Li3 Nb1 S3 Te1 (R3m), -2% biaxial strain in the (0001) plane; TM; volume: 27 Å^3/atom
Al4NAs3 (Amm2), +3% biaxial strain in the (010) plane, other dimensions held; HSE06 hybrid DFT; minimum optical phonon frequency ω_min at the Γ point (imaginary modes negative): -165.2 cm^-1
ScZnAlO4 (R3m); r2SCAN meta-GGA; electron effective mass m*: 0.43 m_e
AuIn2 (Fm-3m), +1% biaxial strain in the (110) plane, other dimensions held; r2SCAN meta-GGA; density of electronic states g(E) within roughly 0.2 eV on either side of the Fermi level: 0.338 states/eV per atom; ⟨vF⟩: 12.01 10⁵ m/s; strain energy: 1.857 meV atom⁻¹; average in-plane stress (tensile positive): 1.329 GPa
B1 magnesium oxide, +3.6% biaxial strain in the (110) plane, other dimensions held; r2SCAN meta-GGA; theoretical Eg (direct): 4.891 eV; vs measured: unstrained MgO (Fm-3m): band gap 7.77 eV (reflectance)
Cl4 O1 Os1 Tl1 (C2/m); SCAN+rVV10; theoretical band-gap energy: 0.0 eV
Au4 Pt2 Rh3 (Fmm2); DFT (PBEsol); ΔHf: 0.1 eV/atom
WRu3 (P63/mmc); r2SCAN meta-GGA; lattice parameter along the a axis: 5.469 Å; c lattice constant: 4.338 Å; mass per unit volume: 14.39 g/cm³; mean NN distance: 2.682 Å